HSE06 hybrid DFT predicts that Ge8SSe7 (space group Cm, #8) has a calculated widest DOS gap near the Fermi level EF of 1.375 eV and a calculated E_LUMO − E_HOMO of 1.375 eV.
r2SCAN meta-GGA gives Sn substituting for Mo in A15 Mo3Al (space group Pm-3n) (1 in 24) an energy of substitution of 2.36 eV.
r2SCAN+rVV10 gives a neutral vacant aluminum site in AlZn (space group P4/nmm, #129) (32-atom host supercell, Zn-rich regime) a formation enthalpy of 0.69 eV.
SCAN+rVV10 gives BaGe3Pt (space group I4mm, #107) a mean density of states in a window of roughly ±0.4 eV centred on EF of 0.327 states/eV per atom.
r2SCAN meta-GGA predicts that arsenic incorporated on the aluminum sublattice in L21 AlCo2Ta (1 of 8 replaced) has a mean density of states in a window of roughly ±0.4 eV centred on EF of 0.150 states/eV per atom, a DOS spin polarization near EF of 96.09 %, a total spin magnetic moment of the cell of 18 μ_B and a largest local spin magnetic moment μ_spin of 1.266 μ_B.
DFT-LDA predicts that a neutral K interstitial in K2Li2PbO4 (space group C2/m) (27-atom cell) has a calculated widest DOS gap near the Fermi level EF of 1.444 eV and a calculated E_LUMO − E_HOMO of 0.000 eV.
r2SCANh predicts that double perovskite La2NaO6Ru (remark: not the ground state) has a calculated widest DOS gap near the Fermi level EF of 2.197 eV, a calculated E_LUMO − E_HOMO of 2.197 eV and a largest local spin magnetic moment μ_spin of 1.830 μ_B. Measurements on La2NaO6Ru (P21/c) find an ordered moment of 1.87 μB (for Ru, at 4 K, by neutron diffraction, on a powder).
r2SCAN meta-GGA gives Li3SrTa4O12 (space group Im-3) a mean density of states in a window of roughly ±0.4 eV centred on EF of 0.139 states/eV per atom.
HSE06 hybrid DFT gives In2Pd (100) (space group Fddd, #70) (film 8.2 angstroms in thickness) a calculated band-gap energy of 0.00 eV.
PET-OMat-S (machine-learned potential) gives sodium incorporated on the calcium sublattice in Ca2O4Sn (space group Pbam, #55) (1 of 8 replaced) an energy of substitution of 4.30 eV.
DFT (PBEsol) predicts that mercury incorporated on the cadmium sublattice in CdNi4Pr (space group F-43m, #216) (1 of 4 replaced) (remark: doubtful) has an energy of substitution of -0.07 eV.
HSE06 hybrid DFT predicts that Np2NSb (space group R-3m) has a calculated band-gap energy of 0.00 eV.
SevenNet-l3i5 (machine-learned potential) predicts that a neutral vacant gallium site (site 5 of 8) in a sheet of Ga4SSeTe2 (32-atom supercell, referenced to the pure elements) has a formation enthalpy of 1.65 eV.
r2SCAN+SOC gives IrZr (001) (space group Cmcm, #63) (film 4.3 angstroms in thickness) a mean density of states in a window of roughly ±0.2 eV centred on EF of 0.636 states/eV per atom.
HSEsol predicts that AlGeNi (110) (space group F-43m, #216) (film 3.9 angstroms in thickness) has a mean density of states in a window of roughly ±0.2 eV centred on EF of 0.307 states/eV per atom.
r2SCAN meta-GGA predicts that O6Si2Zr (001) (space group C2/c, #15) (film 10.2 angstroms in thickness) has a surface energy per unit area of 1.59 J m-2.
BEEF-vdW predicts that Au3Bi2Sn2 (space group C2/m, #12) (remark: doubtful: it includes the strain energy of another functional's geometry) has a heat of formation of -0.03 eV per atom.
HISS gives Br5CdCs3 (space group I4/mcm, #140) a calculated widest DOS gap near the Fermi level EF of 4.916 eV and a calculated E_LUMO − E_HOMO of 4.916 eV.
HSE06 hybrid DFT predicts that hydrogen incorporated on the oxygen sublattice (site 1 of 3) in B3LaO6 (space group C2/c, #15) (1 of 36 replaced) has a calculated widest DOS gap near the Fermi level EF of 3.284 eV, a calculated E_LUMO − E_HOMO of 2.605 eV, a total spin magnetic moment of the cell of 1 μ_B and a largest local spin magnetic moment μ_spin of 0.136 μ_B.
HSE03 predicts that Al4Fe3 (space group C2/m, #12) has a mean density of states in a window of roughly ±0.4 eV centred on EF of 0.244 states/eV per atom, a DOS spin polarization near EF of -22.91 % and a largest local spin magnetic moment μ_spin of 2.637 μ_B.
DFT (PBEsol) gives a neutral vacant selenium site (next to 1 Cd and 3 Zn) in CdS2Se2Zn3 (space group R3m, #160) (32-atom supercell, referenced to the pure elements) a formation enthalpy of 3.31 eV.
r2SCAN meta-GGA predicts that C3Mo2Nb (space group P-62c, #190) has a bulk elastic modulus of 332 GPa.
r2SCAN meta-GGA gives indium incorporated on the tin sublattice in IrSnZr (space group P-62c, #190) (1 of 12 replaced) a unit cell dimension a of 7.359 angstrom, a c-axis length of 7.367 angstrom, a mean dopant–neighbour distance over the 4 closest atoms of 2.748 angstrom and a per-atom volume change ΔV/V0 of -0.058 %.
DFT (PBEsol) predicts that IrNiSn4 (101) (space group P4/mmm, #123) (film 7.2 angstroms in thickness) (remark: doubtful) has a mean density of states in a window of roughly ±0.2 eV centred on EF of 0.387 states/eV per atom.